Simulation summary

Task: estimate the PET-MAD-S 1.6+D3(BJ) (machine-learned potential) result for YHBr2 (P6_3/mmc) (ε_biax = +2.4% in the (0001) plane, all other strains zero).
Answer: lowest ω_opt(Γ) (< 0 if imaginary) 17.86 cm^-1

Q: What does r²SCAN give for Mg2Si2PSb3 (C2)?
A: The reciprocal of the direction-averaged inverse hole effective mass is 0.237 m₀.

Q: What does WC give for Ta2PtAl3 intermetallic (P6_3/mmc) (in the Ta2NiAl3 lattice)?
A: The calculated E_gap is 0.00 eV.

Q: What does MACE-MPA-0 (machine-learned potential) give for ZrTiPd (P4/nmm) (remark: without LO-TO splitting)?
A: The ω_max(Γ) is 272 cm^-1.

Task: estimate the r²SCAN result for Ba3SiSe3SO (Cm).
Answer: mean clamped-ion dielectric constant 4.580 and isotropically averaged refractive index n(λ → ∞) 2.140

Task: estimate the HSE06 result for GeSiC (P3m1).
Answer: volume 14.0 Å³ per atom

Q: What does GGA-PBEsol give for In3Al4P3As4 (R3m)?
A: The volume is 23.9 Å³ per atom.

Q: What does r²SCAN-L give for HfAu2In intermetallic (P4/mmm)?
A: The volume is 20.0 Å³ per atom.
Experiment gives HfAu2In (Fm-3m) a volume of 17.28 Å³/atom (diffraction).

Q: What does r²SCAN+rVV10 give for CsAuCaTe2 (Cmme)?
A: The calculated E_gap is 1.89 eV.

Q: What does SCAN give for AuGaSn intermetallic (F-43m)?
A: The density of electronic states g(E) within roughly 0.2 eV on either side of the Fermi level is 0.284 states/eV per atom and the average Fermi velocity is 11.47 10⁵ m/s.

Task: estimate the PET-MAD-S 1.6 (machine-learned potential) result for NiAuPb2 intermetallic (P-3m1) ((10-10) plane strained biaxially by -3.6%).
Answer: lowest ω_opt(Γ) (< 0 if imaginary) 71.11 cm^-1

Q: What does PET-OMat-S (machine-learned potential) give for RbLi2Bi intermetallic (R3m)?
A: The volume is 35.0 Å³ per atom.